Simulation summary

the Tl-Pb compound TlPb [R-3m] was studied in DFT (LDA), where its lattice parameter a equals 3.414 Å, its c equals 16.57 Å, its crystallographic density Dx equals 12.26 g/cm^3, its mean nearest-neighbor separation equals 3.393 Å and its shortest nearest-neighbor distance equals 3.393 Å.
Within DFT-PBEsol, hafnium vanadium oxide (HfV3O8) [Pmmm] is found to have a lattice parameter a of 2.945 Å, a b-axis length of 6.502 Å, a c of 6.523 Å, a crystallographic density Dx of 6.106 g/cm^3, a mean nearest-neighbor separation of 1.929 Å and an average distance between V and its 6 nearest neighbours of 1.940 Å.
A Sc dopant on a Ta site in tantalum vanadium carbide (Ta2VC3) [I4/mmm] (doped with 25% scandium) was studied in DFT-r2SCAN, where its lattice parameter a equals 3.114 Å, its c equals 13.18 Å, its ⟨dNN⟩ (dopant site, 6-fold coordination) equals 2.218 Å and its ΔV/V (per-atom volumes) equals 0.626 %.
Within DFT-PBEsol, a S dopant on a N site (next to 1 Al and 3 Ga) in Al1 Ga3 N2 P2 [P3m1] (doped with 12.5% sulfur) is found to have a lattice parameter a of 3.550 Å, a c of 11.58 Å, a ⟨dNN⟩ (dopant site, 4-fold coordination) of 2.393 Å and a ΔV/V (per-atom volumes) of 4.069 %.
Within DFT-PBEsol, an Au dopant on a Mg site (14-fold site) in K-Mg-Sn compound K2Mg5Sn3 [I4/mmm] (doped with 20% gold) is found to have a lattice parameter a of 5.062 Å, a c of 21.71 Å, a ⟨dNN⟩ (dopant site, 14-fold coordination) of 3.152 Å and a ΔV/V (per-atom volumes) of -1.863 %.
P substituting for C in HfC [I4/mmm] (under +1% of biaxial strain in the (001) plane, 6.25% P) was studied in DFT-PBEsol, where its lattice parameter a equals 3.289 Å, its c equals 4.649 Å, its ⟨dNN⟩ (dopant site, 6-fold coordination) equals 2.441 Å and its ΔV/V (per-atom volumes) equals 1.207 %.
In experiments on Hf2Al (I4/mcm), a = 6.775 Å (polycrystal, X-ray powder diffraction) and the density is 10.283 g/cm³ (X-ray). Within DFT-PBEsol, the Hf-Al compound Hf2Al [I4/mcm] is found to have a lattice parameter a of 6.748 Å, a c of 5.205 Å, a crystallographic density Dx of 10.76 g/cm^3, a mean nearest-neighbor separation of 2.785 Å and an average distance between Al and its 10 nearest neighbours of 2.822 Å.
Within DFT-PBE, Pb substituting for Cu in delafossite CuInO2 [R-3m] (1 in 7) is found to have a lattice parameter a of 3.361 Å, a c of 18.11 Å, a ⟨dNN⟩ (dopant site, 2-fold coordination) of 2.343 Å and a ΔV/V (per-atom volumes) of 3.405 %.